Within r2SCAN+D3(BJ)-ATM, GeMoN4Na2 (I-4, #82) is found to have a volume of 14.0 Å³/atom.

BaO6Sr2Zn3 (C2, #5) was studied in PET-OMAD-S (machine-learned potential), where its volume equals 15.5 Å³/atom.

Nb3PtRh2 (P4/mmm, #123) was studied in OFR2, where its volume equals 15.6 Å³/atom.

Within r2SCAN, Au2Ge2Y (I4/mmm, #139) is found to have a volume of 19.8 Å³/atom.

Within PBEsol, Ti5Ga (Cmmm) is found to have a volume of 16.0 Å³/atom.

Within HSE06, Ca2Pb3SnTe6 (C2, #5) is found to have a volume of 33.7 Å³/atom.

Within HSE06, CdO6PtSn2 (Cmmm, #65) (-0.75% uniaxial strain parallel to [001]) is found to have a volume of 12.5 Å³/atom.

Within LDA, gallium(II) sulfide (GaS) (R3m, #160) (+1.5% (0001) biaxial strain) is found to have a volume of 21.1 Å³/atom. In experiments on unstrained GaS (P63/mmc), the volume is 21.57 Å³/atom (diffraction).

Within PET-OMAD-S (machine-learned potential), Ag2BaS2 (I4_1/amd, #141) is found to have a volume of 25.7 Å³/atom. In the lab, Ag2BaS2 (P-3m1) shows a volume of 23.97 Å³/atom (diffraction).

Within rev-vdW-DF2, ordered Mg0.5Cd0.25Zn0.25O (I-42m, #121) (+0.8% (001) biaxial strain) is found to have a volume of 13.1 Å³/atom.

Within PET-OMat-S (machine-learned potential), LaPdPtY (F-43m, #216) is found to have a volume of 23.3 Å³/atom.

Within WC, C5NbSi4 (I-4, #82) is found to have a volume of 11.1 Å³/atom.

Ag2HfPt (I4/mmm, #139) was studied in r2SCAN, where its volume equals 17.3 Å³/atom.

LN-type zinc metastannate (+2.25% uniaxial strain parallel to [0001]) was studied in SevenNet-l3i5 (machine-learned potential), where its volume equals 11.9 Å³/atom.

Within r2SCAN, AgPtSc2 (P4/mmm, #123) is found to have a volume of 18.7 Å³/atom.

Within SG4, NiB4 (R-3m) (+2% biaxial strain in the (0001) plane) is found to have a volume of 7.4 Å³/atom.